First-principles data

Task: estimate the r²SCAN result for InSiSe3 (P-31m).
Answer: ρ_calc 4.81 g/cc, energy above the convex hull of competing phases -34 meV atom⁻¹ and cohesive energy 3.55 eV per atom

Task: estimate the r²SCAN result for CN6O2Rb (No. 2).
Answer: energy of the self-trapped hole level above the valence band maximum 1.38 eV and hole self-trapping energy 0.497 eV

Task: estimate the r2SCAN+U result for Y3Fe2Ga3O12 (Ia-3d).
Answer: cell volume per atom 11.8 A^3/atom

Task: estimate the r2SCAN+rVV10 result for the strontium bismuth oxide SrBi2O6 (No. 162).
Answer: ρ_calc 7.03 g/cc, energy above the convex hull of competing phases 34 meV atom⁻¹ and cohesive energy 4.23 eV per atom

Q: What does r2SCAN+rVV10 give for Br6GdSb (No. 5)?
A: The interlayer sliding barrier is 1.06 meV/Å^2.

Q: What does HSE06+D3 give for phosphorus trioxide (P4O6) (No. 11)?
A: The theoretical band gap is 4.84 eV.

Q: What does a hybrid's calculation of manganese's light (HSE06 ΔSCF on r2SCAN+U's structure, scaled to measurement) give for the silver zinc fluoride AgZn2F5 (No. 63)?
A: The photon energy of Mn(II) emission is 2.18 eV.

Task: estimate the r2SCAN+rVV10 result for In4Te3 (Pnnm).
Answer: ρ_calc 6.22 g/cc, energy above the convex hull of competing phases -1 meV atom⁻¹ and cohesive energy 2.96 eV per atom

Task: estimate the r²SCAN result for KLiS2O7 (P-1).
Answer: net magnetization 0.00 μB/atom

Task: estimate the r²SCAN result for the calcium lanthanum scandium oxide CaLa17Sc6O36 (No. 1).
Answer: formation energy from the elements -3.65 eV per atom

Q: What does r²SCAN give for the (010) face of beta-strontium orthosilicate (No. 14)?
A: The r2SCAN molecular adsorption energy of CH4 is -0.22 eV.

Task: estimate the r2SCAN+U result for the neutral V_Cr defect in CrO6TbTe (No. 163) (chromium-rich environment).
Answer: formation energy 8.92 eV

Task: estimate the r²SCAN result for the calcium gallium nitride Ca7Ga3N2 (No. 65).
Answer: shear modulus 35 GPa and modulus of elasticity in tension 86 GPa

Task: estimate the an optimally tuned hybrid result for chalcopyrite BeP2Si.
Answer: theoretical band gap 1.99 eV

Q: What does G0W0 from r2SCAN, before the exciton give for the barium indium aluminum telluride BaInAlTe4 (No. 23)?
A: The theoretical G0W0 band gap without excitonic effects is 2.34 eV.

Task: estimate the r²SCAN result for the (21-30) face of Gd2Sn intermetallic (No. 194).
Answer: surface energy per unit area 1.00 J m⁻²